[r2SCAN meta-GGA] Ca4LaTe5 (space group I4/m): volume = 32.7 Å³/atom
[r2SCAN meta-GGA] Ba3CaIr2O9 (space group P-3m1): volume = 14.0 Å³/atom
[r2SCAN meta-GGA] Ba3ZrRu2O9 (space group P63/mmc): volume = 13.9 Å³/atom; vs experiment: volume = 13.76 Å³/atom (diffraction)
[r2SCAN meta-GGA] Rb2NiAuO4 (space group Amm2): volume = 20.7 Å³/atom
[HSE06 hybrid DFT] CdInON (space group Pca21): volume = 15.9 Å³/atom
[r2SCAN+rVV10] Ag2In2Se3S (space group C2): volume = 26.4 Å³/atom
[r2SCAN+rVV10] 2H-silver cobalt oxide: volume = 10.8 Å³/atom
[r2SCAN meta-GGA] BaZn2(BO3)2 (space group P212121): volume = 12.6 Å³/atom; vs experiment: volume = 12.63 Å³/atom (diffraction)